Formula  Symmetry  Case  measured  Functional  Result
rock-salt potassium bromide  -  -  formation enthalpy -393.8 kJ/mol (B1, 298.15 K)  r²SCAN  ΔH_f -2.0 eV/atom
BaSm₂ZnO₅  Pnma  based on the r²SCAN-rVV10 crystal structure  -  r²SCAN  high-frequency dielectric constant 4.32
L21 Co₂MnSi  -  -  saturation moment per atom 1.25 μB (L2_1 Heusler)  HSE06  net magnetization 1.3 μB/atom
kagome Fe₃Sn₂  -  -  -  vdW-DF3-opt2  ΔH_f 0.0 eV/atom
UO  Fm-3m  -  volume 14.89 Å³/atom (diffraction)  r2SCAN0  volume 15 Å3/atom
α-magnesium metal  -  -  a = 3.2, c = 5.2 Å  revPBE  lattice parameter a 3.224 Å; c 5.236 Å
rutile SnO2  P42/mnm  -  formation enthalpy -580.7 kJ/mol (tetragonal, 298 K)  vdW-DF-cx  ΔH_f -1.8 eV/atom
zinc-blende ZnS  -  -  zone-centre TO phonon 274 cm⁻¹ (zincblende, 298 K, Raman scattering)  HSE06  frequency of the q = 0 transverse optical mode 271 1/cm